Relaxed structures from a DFT study of Sr on Mo's site in MoTe2 (P63/mmc)

They can include metastable forms and reference structures, such as a clean host or a free molecule. Learned potentials proposed many of the starting structures, and made any amorphous part.

A periodic cell (Mo17SrTe36, charge -2, net moment 2 μB), relaxed in r2SCAN+rVV10:
54
Lattice="10.6266 0 0 5.3133 9.2029 0 0 0 14.1809" pbc="T T T"
Te 1.988 0.892 1.594
Te 8.669 0.916 1.617
Te 10.621 4.356 1.595
Te 5.331 0.999 1.669
Te 8.89 7.18 1.698
Te 12.383 7.191 1.673
Te 3.489 4.058 1.819
Te 7.107 4.072 1.792
Te 5.309 7.186 1.791
Mo 3.67 1.92 3.542
Mo 6.975 1.971 3.543
Sr 10.658 2.073 3.541
Mo 5.311 5.11 3.543
Mo 8.852 5.249 3.544
Mo 12.357 5.285 3.542
Mo 7.199 8.114 3.541
Mo 14.053 8.124 3.542
Mo 10.646 8.196 3.542
Te 3.488 4.058 5.265
Te 7.107 4.072 5.294
Te 5.31 7.186 5.294
Te 5.332 0.997 5.416
Te 8.889 7.18 5.388
Te 12.383 7.188 5.411
Te 1.99 0.891 5.485
Te 8.671 0.916 5.467
Te 10.621 4.353 5.493
Te 3.545 2.049 8.839
Te 7.081 2.048 8.841
Te 10.627 2.045 8.834
Te 5.311 5.112 8.822
Te 8.847 5.112 8.837
Te 12.402 5.112 8.836
Te 7.08 8.175 8.838
Te 10.623 8.181 8.839
Te 14.17 8.179 8.836
Mo 1.777 1.023 10.632
Mo 5.315 1.027 10.634
Mo 8.858 1.026 10.632
Mo 3.552 4.097 10.632
Mo 7.077 4.097 10.633
Mo 10.629 4.098 10.631
Mo 5.314 7.15 10.631
Mo 8.854 7.158 10.631
Mo 12.401 7.159 10.63
Te 3.543 2.048 12.428
Te 7.083 2.047 12.427
Te 10.627 2.046 12.428
Te 5.311 5.111 12.442
Te 8.848 5.112 12.424
Te 12.403 5.113 12.423
Te 7.08 8.174 12.426
Te 10.625 8.176 12.424
Te 14.17 8.176 12.423

A periodic cell (Mo17SrTe36), relaxed in r2SCAN+rVV10:
54
Lattice="10.6266 0 0 5.3133 9.2029 0 0 0 14.1809" pbc="T T T"
Te 2.053 0.854 1.608
Te 8.608 0.883 1.625
Te 10.623 4.423 1.607
Te 5.333 1.008 1.657
Te 8.916 7.18 1.696
Te 12.377 7.188 1.667
Te 3.47 4.052 1.824
Te 7.11 4.069 1.824
Te 5.302 7.192 1.834
Sr 10.661 2.075 3.461
Mo 3.728 1.942 3.576
Mo 6.919 1.96 3.586
Mo 5.289 5.084 3.576
Mo 8.834 5.285 3.578
Mo 12.389 5.313 3.575
Mo 7.249 8.08 3.564
Mo 13.995 8.099 3.575
Mo 10.658 8.206 3.564
Te 3.47 4.053 5.319
Te 7.115 4.072 5.328
Te 5.313 7.199 5.306
Te 1.987 0.887 5.445
Te 8.678 0.922 5.435
Te 8.915 7.187 5.447
Te 5.323 0.996 5.484
Te 10.614 4.338 5.467
Te 12.371 7.182 5.474
Te 3.542 2.047 8.826
Te 7.083 2.047 8.822
Te 10.628 2.044 8.817
Te 5.309 5.112 8.804
Te 8.849 5.111 8.825
Te 12.4 5.11 8.824
Te 7.08 8.178 8.825
Te 10.626 8.182 8.834
Te 14.169 8.18 8.821
Mo 1.773 1.025 10.618
Mo 5.317 1.031 10.616
Mo 8.86 1.026 10.613
Mo 3.553 4.096 10.612
Mo 7.076 4.097 10.612
Mo 10.628 4.094 10.615
Mo 5.315 7.15 10.61
Mo 8.853 7.159 10.614
Mo 12.404 7.159 10.614
Te 7.085 2.05 12.405
Te 10.624 2.045 12.416
Te 3.544 2.05 12.407
Te 5.312 5.112 12.421
Te 8.845 5.11 12.405
Te 12.403 5.112 12.405
Te 7.079 8.171 12.407
Te 10.626 8.177 12.404
Te 14.171 8.175 12.404

A periodic cell (Mo17SrTe36, net moment 2 μB), relaxed in r2SCAN+rVV10 with forces of up to 0.10 eV/Å left:
54
Lattice="10.6266 0 0 5.3133 9.2029 0 0 0 14.1809" pbc="T T T"
Te 2.031 0.87 1.601
Te 8.631 0.893 1.617
Te 5.334 1 1.631
Te 10.626 4.425 1.623
Te 12.381 7.206 1.637
Te 8.91 7.194 1.689
Te 3.458 4.047 1.809
Te 7.102 4.073 1.808
Te 5.298 7.178 1.818
Sr 10.648 2.06 3.504
Mo 7.216 8.099 3.543
Mo 3.736 1.929 3.557
Mo 6.918 1.951 3.552
Mo 5.27 5.077 3.555
Mo 8.841 5.258 3.561
Mo 12.394 5.331 3.562
Mo 13.994 8.09 3.558
Mo 10.669 8.213 3.551
Te 3.47 4.047 5.306
Te 7.096 4.07 5.302
Te 5.309 7.183 5.289
Te 8.913 7.187 5.415
Te 2.015 0.884 5.456
Te 8.672 0.914 5.454
Te 5.353 0.992 5.473
Te 10.627 4.356 5.476
Te 12.38 7.197 5.472
Te 3.541 2.048 8.837
Te 10.626 2.045 8.826
Te 7.085 2.05 8.838
Te 5.31 5.112 8.814
Te 8.845 5.113 8.836
Te 12.399 5.113 8.835
Te 7.078 8.176 8.835
Te 10.624 8.182 8.844
Te 14.174 8.181 8.831
Mo 1.772 1.025 10.626
Mo 5.318 1.03 10.628
Mo 8.862 1.027 10.626
Mo 3.553 4.098 10.623
Mo 7.074 4.099 10.625
Mo 10.628 4.093 10.624
Mo 5.315 7.147 10.623
Mo 8.853 7.159 10.626
Mo 12.407 7.162 10.623
Te 3.542 2.048 12.414
Te 7.087 2.05 12.418
Te 10.626 2.045 12.425
Te 5.31 5.109 12.432
Te 8.847 5.109 12.415
Te 12.403 5.111 12.412
Te 7.077 8.172 12.416
Te 10.627 8.177 12.411
Te 14.175 8.176 12.414

A periodic cell (Mo17SrTe36, charge +2), relaxed in r2SCAN+rVV10:
54
Lattice="10.6266 0 0 5.3133 9.2029 0 0 0 14.1809" pbc="T T T"
Te 2.043 0.833 1.636
Te 8.623 0.881 1.631
Te 5.329 0.992 1.627
Te 10.603 4.445 1.641
Te 8.929 7.199 1.613
Te 12.367 7.188 1.631
Te 3.472 4.05 1.819
Te 7.117 4.069 1.812
Te 5.309 7.197 1.816
Sr 10.642 2.067 3.507
Mo 7.271 8.023 3.546
Mo 3.738 1.927 3.557
Mo 6.904 1.946 3.557
Mo 5.295 5.099 3.556
Mo 8.804 5.348 3.557
Mo 12.397 5.338 3.564
Mo 13.988 8.073 3.553
Mo 10.64 8.192 3.552
Te 3.479 4.054 5.297
Te 7.115 4.068 5.297
Te 5.313 7.2 5.288
Te 2.021 0.851 5.433
Te 8.658 0.909 5.44
Te 5.332 0.989 5.478
Te 10.601 4.396 5.453
Te 8.929 7.2 5.491
Te 12.372 7.196 5.48
Te 10.624 2.045 8.821
Te 3.538 2.051 8.838
Te 7.082 2.054 8.839
Te 5.307 5.113 8.815
Te 8.846 5.114 8.844
Te 12.394 5.11 8.836
Te 7.074 8.181 8.839
Te 14.177 8.182 8.832
Te 10.626 8.189 8.852
Mo 1.769 1.03 10.625
Mo 5.318 1.035 10.629
Mo 8.862 1.029 10.624
Mo 3.553 4.098 10.621
Mo 7.074 4.101 10.623
Mo 10.631 4.085 10.622
Mo 5.316 7.143 10.623
Mo 8.855 7.162 10.625
Mo 12.412 7.16 10.62
Te 3.538 2.044 12.414
Te 10.626 2.041 12.427
Te 7.089 2.05 12.417
Te 5.311 5.105 12.431
Te 8.851 5.103 12.411
Te 12.403 5.106 12.411
Te 7.078 8.172 12.409
Te 10.633 8.176 12.405
Te 14.176 8.173 12.41

A periodic cell (Mo17SrTe36, charge +2, net moment 2 μB), relaxed in r2SCAN+rVV10:
54
Lattice="10.6266 0 0 5.3133 9.2029 0 0 0 14.1809" pbc="T T T"
Te 2.147 0.77 1.629
Te 8.567 0.854 1.612
Te 10.588 4.556 1.636
Te 5.353 1.009 1.702
Te 8.923 7.198 1.696
Te 12.389 7.201 1.706
Te 3.442 4.033 1.883
Te 7.082 4.071 1.87
Te 5.297 7.164 1.892
Sr 10.677 2.08 3.344
Mo 3.729 1.922 3.65
Mo 6.941 1.966 3.644
Mo 5.274 5.067 3.639
Mo 8.797 5.288 3.629
Mo 12.375 5.325 3.649
Mo 7.237 8.051 3.626
Mo 14.01 8.108 3.634
Mo 10.659 8.204 3.609
Te 1.933 0.906 5.443
Te 8.766 0.971 5.428
Te 3.457 4.048 5.384
Te 7.104 4.074 5.388
Te 5.309 7.183 5.362
Te 5.349 0.994 5.533
Te 10.603 4.294 5.458
Te 8.918 7.186 5.513
Te 12.382 7.209 5.53
Te 3.534 2.043 8.791
Te 7.088 2.044 8.793
Te 10.624 2.044 8.787
Te 5.305 5.109 8.774
Te 8.851 5.108 8.797
Te 12.388 5.108 8.791
Te 7.076 8.184 8.793
Te 10.627 8.184 8.81
Te 14.173 8.187 8.789
Mo 1.772 1.028 10.578
Mo 5.319 1.035 10.572
Mo 8.863 1.028 10.579
Mo 3.548 4.094 10.567
Mo 7.076 4.096 10.567
Mo 10.628 4.091 10.578
Mo 5.316 7.15 10.567
Mo 8.853 7.16 10.57
Mo 12.41 7.16 10.569
Te 3.544 2.049 12.37
Te 10.627 2.044 12.386
Te 7.085 2.052 12.371
Te 5.309 5.108 12.38
Te 8.844 5.109 12.366
Te 12.404 5.111 12.368
Te 7.078 8.17 12.367
Te 10.629 8.178 12.363
Te 14.175 8.172 12.367

A periodic cell (Mo17SrTe36, charge -1, net moment 1 μB), relaxed in r2SCAN+rVV10 with forces of up to 0.11 eV/Å left:
54
Lattice="10.6266 0 0 5.3133 9.2029 0 0 0 14.1809" pbc="T T T"
Te 2.008 0.888 1.599
Te 8.662 0.912 1.619
Te 5.34 1 1.635
Te 10.632 4.371 1.602
Te 12.383 7.199 1.637
Te 8.899 7.182 1.708
Te 3.465 4.046 1.796
Te 7.1 4.071 1.798
Te 5.3 7.184 1.802
Mo 3.721 1.932 3.543
Mo 6.933 1.946 3.543
Sr 10.667 2.07 3.54
Mo 5.268 5.085 3.543
Mo 8.857 5.243 3.545
Mo 12.392 5.324 3.543
Mo 7.202 8.116 3.541
Mo 14.001 8.102 3.542
Mo 10.676 8.214 3.542
Te 3.465 4.047 5.291
Te 7.1 4.069 5.287
Te 5.301 7.185 5.284
Te 5.341 0.998 5.45
Te 8.899 7.182 5.378
Te 12.385 7.198 5.448
Te 2.009 0.888 5.483
Te 8.664 0.913 5.463
Te 10.631 4.366 5.486
Te 3.545 2.048 8.844
Te 7.082 2.048 8.842
Te 10.627 2.045 8.834
Te 5.31 5.112 8.822
Te 8.846 5.112 8.838
Te 12.402 5.112 8.841
Te 7.079 8.174 8.84
Te 10.622 8.18 8.846
Te 14.172 8.18 8.839
Mo 1.776 1.022 10.632
Mo 5.316 1.028 10.634
Mo 8.859 1.026 10.631
Mo 3.553 4.098 10.632
Mo 7.075 4.098 10.632
Mo 10.627 4.097 10.63
Mo 5.314 7.149 10.632
Mo 8.852 7.157 10.631
Mo 12.403 7.16 10.63
Te 3.543 2.048 12.423
Te 7.086 2.048 12.424
Te 10.626 2.046 12.428
Te 5.311 5.111 12.442
Te 8.846 5.112 12.422
Te 12.402 5.113 12.419
Te 7.079 8.173 12.425
Te 10.624 8.176 12.418
Te 14.171 8.177 12.421

A periodic cell (Mo17SrTe36, charge -1, net moment 3 μB), relaxed in r2SCAN+rVV10:
54
Lattice="10.6266 0 0 5.3133 9.2029 0 0 0 14.1809" pbc="T T T"
Te 1.979 0.893 1.596
Te 8.661 0.913 1.591
Te 10.619 4.355 1.608
Te 5.321 1.003 1.687
Te 8.888 7.184 1.695
Te 12.389 7.192 1.685
Te 3.502 4.067 1.799
Te 7.108 4.08 1.783
Te 5.311 7.189 1.794
Mo 3.638 1.943 3.545
Mo 6.991 1.971 3.535
Sr 10.632 2.049 3.54
Mo 5.312 5.112 3.543
Mo 8.864 5.241 3.542
Mo 12.361 5.25 3.541
Mo 7.201 8.126 3.544
Mo 10.646 8.193 3.542
Mo 14.055 8.134 3.55
Te 3.502 4.066 5.287
Te 7.109 4.075 5.295
Te 5.315 7.187 5.301
Te 5.336 1.002 5.397
Te 8.892 7.177 5.391
Te 12.382 7.179 5.401
Te 1.986 0.889 5.479
Te 8.666 0.908 5.492
Te 10.62 4.342 5.486
Te 3.544 2.047 8.84
Te 7.082 2.049 8.843
Te 10.628 2.045 8.835
Te 5.311 5.111 8.824
Te 8.848 5.112 8.839
Te 12.402 5.114 8.838
Te 7.081 8.176 8.841
Te 10.625 8.18 8.841
Te 14.17 8.178 8.839
Mo 1.776 1.025 10.632
Mo 5.316 1.026 10.631
Mo 8.86 1.027 10.631
Mo 3.552 4.097 10.632
Mo 7.077 4.098 10.632
Mo 10.63 4.097 10.63
Mo 5.315 7.15 10.631
Mo 8.856 7.16 10.631
Mo 12.401 7.161 10.631
Te 3.544 2.048 12.424
Te 7.083 2.047 12.423
Te 10.627 2.047 12.427
Te 5.311 5.111 12.439
Te 8.85 5.113 12.421
Te 12.401 5.114 12.422
Te 7.081 8.174 12.422
Te 10.625 8.179 12.422
Te 14.171 8.177 12.42

A periodic cell (Mo17SrTe36, charge +1, net moment 1 μB), relaxed in r2SCAN+rVV10 with forces of up to 0.10 eV/Å left:
54
Lattice="10.6266 0 0 5.3133 9.2029 0 0 0 14.1809" pbc="T T T"
Te 2.06 0.838 1.62
Te 8.602 0.875 1.63
Te 5.331 1.003 1.649
Te 10.614 4.45 1.624
Te 8.925 7.192 1.671
Te 12.375 7.189 1.657
Te 3.467 4.049 1.832
Te 7.109 4.072 1.826
Te 5.306 7.19 1.836
Sr 10.654 2.071 3.461
Mo 3.73 1.934 3.579
Mo 6.91 1.958 3.582
Mo 5.288 5.086 3.577
Mo 8.823 5.305 3.574
Mo 12.392 5.322 3.584
Mo 7.256 8.061 3.562
Mo 13.993 8.085 3.577
Mo 10.656 8.204 3.566
Te 3.475 4.052 5.324
Te 7.112 4.074 5.325
Te 5.316 7.197 5.307
Te 1.991 0.876 5.438
Te 8.679 0.922 5.433
Te 5.33 0.994 5.491
Te 10.608 4.352 5.461
Te 8.924 7.192 5.467
Te 12.372 7.19 5.487
Te 3.539 2.048 8.825
Te 7.084 2.05 8.824
Te 10.626 2.044 8.814
Te 5.309 5.112 8.802
Te 8.848 5.112 8.827
Te 12.396 5.11 8.824
Te 7.077 8.18 8.824
Te 10.626 8.185 8.837
Te 14.173 8.181 8.819
Mo 1.772 1.027 10.616
Mo 5.317 1.033 10.615
Mo 8.861 1.027 10.612
Mo 3.553 4.097 10.609
Mo 7.075 4.098 10.611
Mo 10.629 4.089 10.612
Mo 5.316 7.147 10.609
Mo 8.853 7.16 10.613
Mo 12.408 7.16 10.61
Te 3.542 2.048 12.404
Te 7.086 2.05 12.405
Te 10.625 2.043 12.416
Te 5.311 5.109 12.42
Te 8.847 5.108 12.403
Te 12.403 5.109 12.401
Te 7.078 8.171 12.403
Te 10.629 8.177 12.399
Te 14.174 8.174 12.402

A periodic cell (Mo17SrTe36, charge +1, net moment 3 μB), relaxed in r2SCAN+rVV10:
54
Lattice="10.6266 0 0 5.3133 9.2029 0 0 0 14.1809" pbc="T T T"
Te 2.069 0.831 1.617
Te 8.625 0.887 1.601
Te 10.611 4.465 1.627
Te 5.352 1.002 1.653
Te 8.915 7.194 1.69
Te 12.389 7.21 1.653
Te 3.446 4.036 1.826
Te 7.088 4.07 1.823
Te 5.298 7.172 1.838
Sr 10.65 2.061 3.457
Mo 3.73 1.917 3.583
Mo 6.939 1.952 3.576
Mo 5.261 5.068 3.576
Mo 8.827 5.257 3.575
Mo 12.383 5.335 3.583
Mo 7.215 8.089 3.573
Mo 14.002 8.107 3.573
Mo 10.672 8.21 3.564
Te 3.46 4.045 5.331
Te 7.091 4.071 5.325
Te 5.301 7.173 5.311
Te 8.914 7.188 5.442
Te 1.986 0.892 5.457
Te 8.703 0.934 5.459
Te 5.359 0.995 5.484
Te 10.62 4.348 5.462
Te 12.388 7.216 5.485
Te 3.541 2.045 8.824
Te 7.084 2.048 8.826
Te 10.626 2.045 8.816
Te 5.308 5.111 8.803
Te 8.849 5.113 8.825
Te 12.395 5.113 8.824
Te 7.078 8.178 8.825
Te 10.625 8.182 8.836
Te 14.174 8.182 8.822
Mo 1.774 1.025 10.613
Mo 5.318 1.031 10.614
Mo 8.862 1.028 10.613
Mo 3.551 4.097 10.608
Mo 7.076 4.098 10.609
Mo 10.628 4.093 10.612
Mo 5.315 7.148 10.609
Mo 8.854 7.16 10.614
Mo 12.407 7.161 10.611
Te 3.542 2.047 12.403
Te 10.627 2.045 12.414
Te 7.086 2.051 12.405
Te 5.309 5.109 12.418
Te 8.847 5.109 12.403
Te 12.402 5.111 12.402
Te 7.078 8.173 12.404
Te 10.628 8.178 12.4
Te 14.174 8.175 12.402

A periodic cell (Mo17SrTe36, charge -4), relaxed in r2SCAN+rVV10:
54
Lattice="10.6266 0 0 5.3133 9.2029 0 0 0 14.1809" pbc="T T T"
Te 1.96 0.898 1.594
Te 8.666 0.901 1.583
Te 10.626 4.3 1.597
Te 5.321 0.992 1.698
Te 8.872 7.155 1.733
Te 12.386 7.166 1.705
Te 3.504 4.054 1.813
Te 7.106 4.065 1.79
Te 5.311 7.17 1.797
Mo 3.629 1.932 3.546
Mo 6.994 1.97 3.541
Sr 10.616 2.019 3.545
Mo 5.314 5.099 3.545
Mo 8.877 5.187 3.544
Mo 12.353 5.22 3.544
Mo 7.169 8.135 3.547
Mo 10.638 8.176 3.545
Mo 14.074 8.118 3.55
Te 3.503 4.055 5.277
Te 7.108 4.062 5.292
Te 5.313 7.167 5.303
Te 5.326 0.991 5.391
Te 8.873 7.154 5.357
Te 12.384 7.162 5.386
Te 1.963 0.897 5.495
Te 8.667 0.9 5.507
Te 10.625 4.294 5.494
Te 3.545 2.035 8.839
Te 7.08 2.034 8.843
Te 10.627 2.033 8.839
Te 5.312 5.1 8.815
Te 8.848 5.098 8.837
Te 12.401 5.098 8.835
Te 7.078 8.158 8.835
Te 10.623 8.167 8.836
Te 14.17 8.164 8.835
Mo 1.78 1.006 10.634
Mo 5.312 1.014 10.639
Mo 8.855 1.01 10.636
Mo 3.554 4.085 10.636
Mo 7.073 4.085 10.635
Mo 10.627 4.088 10.638
Mo 5.314 7.132 10.636
Mo 8.852 7.142 10.636
Mo 12.4 7.143 10.633
Te 3.543 2.035 12.437
Te 7.083 2.034 12.436
Te 10.628 2.031 12.433
Te 8.845 5.098 12.435
Te 12.403 5.1 12.433
Te 7.08 8.16 12.434
Te 10.624 8.163 12.435
Te 14.169 8.162 12.429
Te 5.313 5.097 12.457

A periodic cell (Mo17SrTe36, charge -3, net moment 1 μB), relaxed in r2SCAN+rVV10:
54
Lattice="10.6266 0 0 5.3133 9.2029 0 0 0 14.1809" pbc="T T T"
Te 1.979 0.896 1.586
Te 8.688 0.927 1.596
Te 10.619 4.345 1.587
Te 5.339 1 1.667
Te 8.884 7.184 1.703
Te 12.391 7.202 1.678
Te 3.477 4.053 1.834
Te 7.106 4.075 1.79
Te 5.311 7.177 1.792
Mo 3.664 1.896 3.544
Mo 6.981 1.967 3.538
Sr 10.654 2.065 3.541
Mo 5.313 5.108 3.542
Mo 8.859 5.238 3.541
Mo 12.328 5.289 3.541
Mo 7.183 8.122 3.543
Mo 14.065 8.13 3.546
Mo 10.655 8.207 3.542
Te 3.476 4.054 5.25
Te 7.108 4.073 5.288
Te 5.311 7.175 5.298
Te 5.343 0.999 5.416
Te 8.885 7.181 5.382
Te 12.389 7.198 5.407
Te 1.98 0.896 5.497
Te 8.69 0.926 5.488
Te 10.618 4.342 5.497
Te 3.546 2.048 8.838
Te 7.082 2.048 8.84
Te 10.629 2.047 8.835
Te 5.311 5.112 8.817
Te 8.846 5.112 8.835
Te 12.402 5.113 8.834
Te 7.079 8.173 8.836
Te 10.622 8.181 8.837
Te 14.172 8.181 8.833
Mo 1.779 1.02 10.631
Mo 5.316 1.027 10.636
Mo 8.859 1.026 10.632
Mo 3.553 4.098 10.632
Mo 7.074 4.098 10.633
Mo 10.627 4.101 10.633
Mo 5.314 7.147 10.632
Mo 8.852 7.157 10.632
Mo 12.402 7.161 10.628
Te 3.544 2.049 12.43
Te 7.086 2.047 12.431
Te 10.629 2.046 12.428
Te 5.311 5.111 12.447
Te 8.845 5.112 12.428
Te 12.403 5.114 12.425
Te 7.079 8.173 12.429
Te 10.625 8.176 12.427
Te 14.171 8.177 12.423

A periodic cell (Mo37SrTe76, charge -2, net moment 2 μB), relaxed in r2SCAN+rVV10:
114
Lattice="-12.3977 -9.2029 0 -14.1688 6.1353 0 -7.0844 0 -14.1809" pbc="T T T"
Te -19.499 -4.797 -12.563
Te -31.614 -2.209 -12.561
Te -28.221 -2.113 -12.476
Te -21.281 -1.929 -12.452
Te -17.72 -1.926 -12.484
Te -9.12 0.866 -12.522
Te -12.507 0.964 -12.46
Te -17.633 4.023 -12.461
Te -22.98 -5.155 -12.387
Te -16.037 -5.171 -12.356
Te -26.52 -5.145 -12.431
Te -24.756 -2.063 -12.433
Te -14.232 -2.097 -12.438
Te -10.743 -2.131 -12.445
Te -26.619 0.974 -12.439
Te -15.956 1.016 -12.45
Te -23.062 1.061 -12.441
Te -19.513 1.077 -12.436
Te -21.28 4.148 -12.386
Mo -15.763 -7.311 -10.636
Sr -19.444 -7.131 -10.637
Mo -28.284 -4.125 -10.636
Mo -24.765 -4.104 -10.635
Mo -14.206 -4.127 -10.634
Mo -21.278 -3.913 -10.636
Mo -17.756 -3.861 -10.635
Mo -26.53 -1.068 -10.636
Mo -12.486 -1.068 -10.635
Mo -9.031 -1.109 -10.636
Mo -23.033 -0.957 -10.635
Mo -19.479 -0.956 -10.635
Mo -15.962 -1.006 -10.636
Mo -10.795 1.946 -10.635
Mo -24.872 1.993 -10.634
Mo -17.697 2.022 -10.637
Mo -14.208 2.012 -10.635
Mo -21.29 2.071 -10.636
Mo -19.344 5.007 -10.636
Te -22.98 -5.155 -8.883
Te -16.038 -5.173 -8.914
Te -21.279 4.147 -8.887
Te -12.449 -5.163 -8.831
Te -28.221 -2.113 -8.797
Te -24.756 -2.061 -8.838
Te -14.233 -2.096 -8.832
Te -10.741 -2.13 -8.825
Te -21.281 -1.93 -8.819
Te -17.719 -1.926 -8.787
Te -9.117 0.867 -8.751
Te -15.956 1.014 -8.823
Te -12.507 0.964 -8.81
Te -23.06 1.061 -8.829
Te -19.512 1.077 -8.837
Te -17.633 4.022 -8.813
Te -14.123 4.058 -8.839
Te -17.445 -8.346 -8.711
Te -19.498 -4.798 -8.708
Te -19.479 -7.156 -5.363
Te -8.854 -1.032 -5.351
Te -10.634 2.05 -5.351
Te -15.927 -7.154 -5.342
Te -12.395 -7.157 -5.323
Te -24.794 -4.086 -5.342
Te -21.261 -4.083 -5.347
Te -17.699 -4.085 -5.35
Te -14.167 -4.091 -5.34
Te -10.633 -4.093 -5.339
Te -23.028 -1.024 -5.338
Te -19.482 -1.02 -5.343
Te -15.936 -1.019 -5.339
Te -12.399 -1.024 -5.345
Te -5.312 -1.031 -5.347
Te -21.254 2.046 -5.349
Te -17.712 2.045 -5.34
Te -14.172 2.049 -5.343
Te -15.939 5.115 -5.336
Mo -19.479 -5.107 -3.562
Mo -8.857 1.022 -3.565
Mo -5.312 1.021 -3.559
Mo -14.17 -8.182 -3.53
Mo -23.027 -5.112 -3.545
Mo -15.94 -5.109 -3.544
Mo -12.399 -5.109 -3.53
Mo -8.854 -5.111 -3.549
Mo -24.791 -2.048 -3.53
Mo -21.253 -2.042 -3.544
Mo -17.709 -2.044 -3.546
Mo -14.17 -2.045 -3.544
Mo -10.627 -2.044 -3.547
Mo -7.084 -2.049 -3.546
Mo -19.485 1.024 -3.546
Mo -15.94 1.026 -3.542
Mo -12.401 1.024 -3.548
Mo -17.712 4.089 -3.543
Mo -14.167 4.089 -3.545
Te -21.248 -4.093 -1.754
Te -19.478 -1.021 -1.75
Te -8.853 -1.017 -1.758
Te -5.315 -1.019 -1.751
Te -10.623 2.041 -1.757
Te -7.086 2.048 -1.768
Te -15.949 -7.154 -1.747
Te -12.395 -7.158 -1.728
Te -24.794 -4.099 -1.74
Te -17.712 -4.091 -1.748
Te -14.175 -4.085 -1.74
Te -10.616 -4.085 -1.744
Te -7.086 -4.092 -1.745
Te -23.016 -1.016 -1.742
Te -15.94 -1.02 -1.746
Te -12.397 -1.019 -1.749
Te -17.714 2.044 -1.748
Te -14.167 2.047 -1.743
Te -15.939 5.104 -1.74

A periodic cell (Mo37SrTe76), relaxed in r2SCAN+rVV10:
114
Lattice="-12.3977 -9.2029 0 -14.1688 6.1353 0 -7.0844 0 -14.1809" pbc="T T T"
Te -19.473 -4.752 -12.529
Te -31.545 -2.211 -12.523
Te -28.183 -2.085 -12.458
Te -10.727 -2.124 -12.464
Te -17.68 -1.909 -12.461
Te -9.153 0.85 -12.533
Te -12.497 0.983 -12.462
Te -17.584 4.025 -12.466
Te -26.488 -5.117 -12.427
Te -22.942 -5.138 -12.379
Te -15.993 -5.145 -12.372
Te -14.198 -2.075 -12.423
Te -24.727 -2.04 -12.432
Te -21.26 -1.891 -12.449
Te -26.583 1 -12.429
Te -15.924 1.035 -12.439
Te -23.024 1.089 -12.433
Te -19.481 1.098 -12.423
Te -21.241 4.191 -12.371
Sr -19.465 -7.159 -10.669
Mo -15.725 -7.252 -10.623
Mo -28.26 -4.115 -10.625
Mo -24.729 -4.081 -10.626
Mo -14.181 -4.117 -10.624
Mo -21.243 -3.87 -10.625
Mo -17.698 -3.874 -10.623
Mo -9.037 -1.126 -10.622
Mo -26.49 -1.043 -10.624
Mo -15.933 -0.985 -10.622
Mo -12.437 -1.046 -10.624
Mo -23.01 -0.937 -10.624
Mo -19.458 -0.939 -10.624
Mo -24.831 2.031 -10.624
Mo -14.174 2.04 -10.624
Mo -10.794 1.959 -10.623
Mo -21.258 2.106 -10.624
Mo -17.669 2.055 -10.623
Mo -19.275 5.011 -10.622
Te -22.943 -5.134 -8.87
Te -15.99 -5.143 -8.872
Te -7.071 -1.949 -8.875
Te -17.404 -8.33 -8.754
Te -12.412 -5.138 -8.818
Te -19.471 -4.789 -8.755
Te -28.187 -2.086 -8.789
Te -14.198 -2.076 -8.823
Te -10.728 -2.124 -8.786
Te -24.728 -2.039 -8.818
Te -21.258 -1.896 -8.8
Te -17.684 -1.914 -8.784
Te -15.925 1.036 -8.809
Te -12.497 0.983 -8.788
Te -23.024 1.085 -8.816
Te -19.48 1.096 -8.825
Te -17.585 4.029 -8.779
Te -14.091 4.088 -8.824
Te -9.121 0.869 -8.745
Te -19.48 -7.157 -5.367
Te -17.702 -4.082 -5.352
Te -8.857 -1.031 -5.35
Te -10.635 2.048 -5.35
Te -15.925 -7.158 -5.345
Te -12.393 -7.157 -5.32
Te -24.794 -4.084 -5.338
Te -21.259 -4.081 -5.35
Te -14.164 -4.09 -5.338
Te -10.632 -4.094 -5.334
Te -23.03 -1.022 -5.333
Te -19.481 -1.019 -5.341
Te -15.934 -1.019 -5.338
Te -12.399 -1.023 -5.339
Te -5.31 -1.033 -5.35
Te -21.255 2.045 -5.348
Te -17.71 2.042 -5.338
Te -14.17 2.049 -5.34
Te -15.936 5.115 -5.334
Mo -19.479 -5.108 -3.565
Mo -15.94 -5.11 -3.551
Mo -8.855 1.022 -3.565
Mo -5.312 1.021 -3.564
Mo -14.168 -8.181 -3.53
Mo -23.024 -5.112 -3.549
Mo -12.398 -5.111 -3.528
Mo -8.853 -5.109 -3.545
Mo -24.792 -2.046 -3.527
Mo -21.251 -2.041 -3.546
Mo -17.707 -2.043 -3.547
Mo -14.17 -2.044 -3.543
Mo -10.626 -2.044 -3.545
Mo -7.085 -2.049 -3.55
Mo -19.485 1.025 -3.547
Mo -15.938 1.025 -3.542
Mo -12.402 1.025 -3.545
Mo -17.71 4.088 -3.546
Mo -14.166 4.089 -3.543
Te -15.953 -7.153 -1.754
Te -21.246 -4.092 -1.759
Te -17.712 -4.093 -1.755
Te -19.478 -1.02 -1.752
Te -8.851 -1.017 -1.759
Te -5.314 -1.019 -1.758
Te -17.713 2.045 -1.75
Te -10.62 2.041 -1.76
Te -7.083 2.049 -1.771
Te -12.396 -7.158 -1.725
Te -24.79 -4.101 -1.742
Te -14.179 -4.087 -1.743
Te -10.617 -4.085 -1.743
Te -7.084 -4.089 -1.746
Te -23.014 -1.016 -1.743
Te -15.941 -1.02 -1.748
Te -12.396 -1.02 -1.748
Te -14.167 2.049 -1.742
Te -15.94 5.103 -1.744
